DFT results

When Al2BAs3 (P3m1, No. 156) (biaxially strained by +3% in the (0001) plane, cell otherwise fixed) is calculated with DFT-PBEsol, the computed lowest direct band-gap energy E_dir is 0.194 eV.
When Zn2SSe (P3m1, No. 156) (external pressure of 2 GPa) is calculated with LDA+U, the computed lowest direct band-gap energy E_dir is 1.975 eV.
We ran vdW-DF3-opt1 on BeCd3S2Te2 (Cm, No. 8) and found that its computed lowest direct band-gap energy E_dir is 0.736 eV.
We ran PBEsol0 on Tl2PdHgBr6 (C2/m, No. 12) and found that its computed lowest direct band-gap energy E_dir is 3.174 eV.
We ran DFT-HSE06 on LiF2 (P-1, No. 2) and found that its computed lowest direct band-gap energy E_dir is 4.403 eV.
When Mg2H2O3 (P-3m1) (-3% uniaxial strain along [11-20]) is calculated with HSE06+D3, the computed lowest direct band-gap energy E_dir is 5.844 eV, the strain-induced change in total energy is 5.376 meV atom⁻¹ and the uniaxial stress σ (positive in tension) is -6.777 GPa.
We ran DFT-HSE06 on InAl2BN4 (P-42m, No. 111) (external pressure of 5 GPa) and found that its computed lowest direct band-gap energy E_dir is 3.463 eV.
We ran WC on baddeleyite-type TaNO (biaxially strained by +1.6% in the (010) plane, cell otherwise fixed) and found that its computed lowest direct band-gap energy E_dir is 2.194 eV. When unstrained TaNO (P21/c) is measured, the smallest direct gap is 2.67 eV (powder, optical).
When CaBe5P4 (P-3m1, No. 164) is calculated with DFT-PBEsol, the computed lowest direct band-gap energy E_dir is 1.402 eV.
We ran SCAN on Cd2SSe (I-42d, No. 122) and found that its computed lowest direct band-gap energy E_dir is 1.136 eV.
When LaRhTe (F-43m) is calculated with HSEsol+SOC, the computed lowest direct band-gap energy E_dir is 1.375 eV.
When Na2LiRhH6 (P-3m1) is calculated with TASK, the computed lowest direct band-gap energy E_dir is 4.318 eV.
When Na2ScO6Br (R-3) is calculated with DD-r2SCANH, the computed lowest direct band-gap energy E_dir is 4.118 eV.
When Sn4TiS4Se6 (P3m1, No. 156) (external pressure of 1 GPa) is calculated with optB86b-vdW, the computed lowest direct band-gap energy E_dir is 0.362 eV.
We ran DFT-HSE06 on Lu2SiO5 (I41/amd, No. 141) and found that its computed lowest direct band-gap energy E_dir is 5.030 eV. In experiments on Lu2SiO5 (C2/c), the optical gap is 6.6 eV (8 K).
When 2H-SnS2 (sheared by +3% between the [11-20] and [1-100] axes) is calculated with r2SCAN+D3(BJ), the computed lowest direct band-gap energy E_dir is 2.219 eV. In the lab, unstrained SnS2 (P-3m1) shows a smallest direct gap of 2.88 eV (optical measurement).
When LaYO3 (P-3m1) is calculated with LDA (VWN), the computed lowest direct band-gap energy E_dir is 3.855 eV.
When Cs2CaCd2Se4 (C2/m, No. 12) is calculated with evGW0@r2SCAN, the computed lowest direct band-gap energy E_dir is 2.991 eV.
We ran DFT-HSE06 on Cd2Zn2S3Se (Amm2, No. 38) and found that its computed lowest direct band-gap energy E_dir is 2.112 eV and its reciprocal of the direction-averaged inverse hole effective mass is 0.390 m0.
When Cu2AlBSe4 (I-4, No. 82) (+1.5% strain applied along the [001] axis) is calculated with GW (G0W0 from r2SCAN), the computed lowest direct band-gap energy E_dir is 2.241 eV.
When PbCdSe2 (R-3m) (+2% uniaxial strain along [0001], other dimensions held) is calculated with GW (G0W0 from r2SCAN), the computed lowest direct band-gap energy E_dir is 1.384 eV.
We ran r2SCAN50 on BeCdSe2 (P-4m2) and found that its computed lowest direct band-gap energy E_dir is 4.973 eV.
When Ba2TlInBr5Cl (P1) is calculated with DD-RSH-CAM, the computed lowest direct band-gap energy E_dir is 5.519 eV.
When CsLuSTe (R3m) is calculated with rSCAN, the computed lowest direct band-gap energy E_dir is 2.048 eV.
When InAsS4 (I-4) is calculated with DFT-HSE06, the computed lowest direct band-gap energy E_dir is 3.429 eV.
When InAl3Sb4 (Pmm2, No. 25) (+0.8% strain applied along the [100] axis) is calculated with DFT-PBEsol, the computed lowest direct band-gap energy E_dir is 0.932 eV.
When HgMoO4 (C2/c, No. 15) is calculated with DFT-r2SCAN, the computed lowest direct band-gap energy E_dir is 2.826 eV.
When KCsO (P4/nmm, No. 129) is calculated with DFT (LDA), the computed lowest direct band-gap energy E_dir is 1.674 eV.
When Ga3Al2BN6 (P3m1, No. 156) is calculated with evGW0@r2SCAN, the computed lowest direct band-gap energy E_dir is 4.342 eV.
When MgTe (Fm-3m, No. 225) (+1% equibiaxial strain in (001)) is calculated with DFT-HSE06, the computed lowest direct band-gap energy E_dir is 2.894 eV. Experiment gives unstrained MgTe (zincblende, F-43m) a band gap of 3.4 eV (direct, low temperature).
We ran HISS on GaAlWO6 (P-31c, No. 163) and found that its computed lowest direct band-gap energy E_dir is 4.870 eV.
We ran DD-PBE0 on Al2TeSe4 (I4/m) (at 0.5 GPa) and found that its computed lowest direct band-gap energy E_dir is 2.483 eV.